DFT results

According to hybrid DFT (HSE06), Au$_{2}$In$_{2}$Te$_{3}$Se (P1) (remark: doubtful: it includes the strain energy of another functional's geometry) has an enthalpy of mixing ΔH$_{mix}$ from the P1 end members AuInTe$_{2}$ and AuInSe$_{2}$ of 12.42 meV/atom. According to DFT (PBEsol), Rb2AgIrCl6 (#87) (remark: without LO-TO splitting) has a top zone-centre optical mode of 329 cm⁻¹. At the HSE12s level, CuAg$_{2}$C$_{3}$N$_{3}$S$_{3}$ (Cm) ((001)-plane biaxial strain: +1.2%) shows a theoretical energy gap of 3.40 eV. At the TM level, RbIF$_{6}$ (R$\bar{3}$m) shows a V/N of 16.7 A^3/atom. At the PET-MAD-S 1.6 (machine-learned potential) level, Hg2Zn2Se3Te (Cm) (+2.4% biaxial strain in the (001) plane) shows a strain energy E$_{s}$ of 6.182 meV/atom and an average in-plane stress (tensile positive) of 1.518 GPa. According to MACE-MPA-0+D3(BJ) (machine-learned potential), YAlPAs (R3m) (remark: without LO-TO splitting) has a top zone-centre optical mode of 399 cm⁻¹. According to r2SCAN+rVV10, In$_{2}$Ga$_{2}$Al$_{3}$N$_{7}$ (R3m) (remark: doubtful: it includes the strain energy of another functional's geometry) has an E$_{form}$ of -0.86 eV/atom. According to DFT-LDA, silver aluminum selenide (R$\bar{3}$m) has a V/N of 22.4 A^3/atom. Measurements on AgAlSe2 (I-42d) find a volume of 23.83 Å³/atom (diffraction).